With PET-OMAD-S (machine-learned potential), we obtain for orthorhombic Hf2B3C (Imm2) (on the lattice of Y2B3C) (remark: without LO-TO splitting) a highest-frequency Γ mode without LO–TO splitting of 717 cm^-1.

With BEEF-vdW, we obtain for 1T-silicon ditelluride (P-3m1) (-2% uniaxial strain along [11-20]) (remark: without LO-TO splitting) a highest-frequency Γ mode without LO–TO splitting of 294 cm^-1.

Calculations on tetragonal selenium dioxide (P42/mbc) with CHGNet 0.3.0+D3(BJ) (machine-learned potential) (remark: without LO-TO splitting) yield a highest-frequency Γ mode without LO–TO splitting of 824 cm^-1.

Calculations on rhombohedral Mn2AuLa (R3m) with DFT-PBEsol (remark: not the ground state; without LO-TO splitting) yield a highest-frequency Γ mode without LO–TO splitting of 230 cm^-1.

Calculations on tetragonal RhSrSi (P4/nmm) with DFT-HSE06 (remark: without LO-TO splitting) yield a highest-frequency Γ mode without LO–TO splitting of 367 cm^-1.

With DFT-PBEsol, we obtain for trigonal magnesium orthotitanate (P-3m1) (+4.5% shear strain between [1-100] and [0001]) (remark: without LO-TO splitting) a highest-frequency Γ mode without LO–TO splitting of 758 cm^-1. As measured, unstrained Mg2TiO4 (alloy, Fd-3m) has a highest zone-centre phonon of 728 cm⁻¹ (Raman spectroscopy).

Calculations on stishovite (silica) (P42/mnm) (-3% uniaxial strain along [100]) with DFT-r2SCAN (remark: without LO-TO splitting) yield a highest-frequency Γ mode without LO–TO splitting of 975 cm^-1. Experiment gives unstrained SiO2 (P42/mnm) a highest zone-centre phonon of 966.2 cm⁻¹ (Raman).

With PET-OMat-S (machine-learned potential), we obtain for rhombohedral Mo3V3Sb2 (R32) (remark: without LO-TO splitting) a highest-frequency Γ mode without LO–TO splitting of 262 cm^-1.